{"formula": "Ca3ScAs3", "sg": "R3c", "xc": "DFT-r2SCAN", "V/N [Å3/atom]": 23.8}
{"formula": "AlSb", "sg": "F-43m", "xc": "r2SCAN+rVV10", "V/N [Å3/atom]": 29.2, "observed": "volume 28.86 Å³/atom (diffraction)"}
{"formula": "monoclinic TeSO5", "sg": "P2_1", "xc": "r2SCAN+rVV10", "V/N [Å3/atom]": 13.7}
{"formula": "ScGaAl2O6", "sg": "R3", "xc": "DFT-r2SCAN", "V/N [Å3/atom]": 9.4}
{"formula": "orthorhombic Be2LuF7", "sg": "Cmmm", "xc": "DFT-PBE", "V/N [Å3/atom]": 20.9}
{"formula": "rhombohedral IrLuH6", "sg": "R-3m", "xc": "DFT-PBE", "V/N [Å3/atom]": 8.3}
{"formula": "trigonal InTl5Te3", "sg": "P31m", "xc": "r2SCAN+rVV10", "V/N [Å3/atom]": 34.0}
{"formula": "tetragonal PaErO4", "sg": "P4/mmm", "xc": "DFT-r2SCAN", "V/N [Å3/atom]": 12.6}
{"formula": "cubic Cr4FeAgS8", "sg": "F-43m", "xc": "DFT-r2SCAN", "V/N [Å3/atom]": 18.2}
{"formula": "Sr2CaBN3", "sg": "P4/mmm", "xc": "DFT-r2SCAN", "V/N [Å3/atom]": 16.5}
{"formula": "tetragonal Pt6Ir2B", "sg": "I4/mmm", "xc": "DFT-PBE", "V/N [Å3/atom]": 14.7}
{"formula": "rhombohedral Ru2Sm", "sg": "R-3m", "xc": "DFT-PBE", "V/N [Å3/atom]": 18.4, "observed": "Ru2Sm (Fd-3m): volume 18.03 Å³/atom (diffraction)"}
{"formula": "LuRhGe2", "sg": "Immm", "xc": "DFT-r2SCAN", "V/N [Å3/atom]": 18.2}
{"formula": "NiPd3Zn", "sg": "P4/nmm", "xc": "DFT-r2SCAN", "V/N [Å3/atom]": 13.7}
{"formula": "rhombohedral Tl2BrCl", "sg": "R-3m", "xc": "DFT-r2SCAN", "V/N [Å3/atom]": 35.2}
{"formula": "Cr3O4(OH)2", "sg": "C2/m", "xc": "DFT-r2SCAN", "V/N [Å3/atom]": 8.5}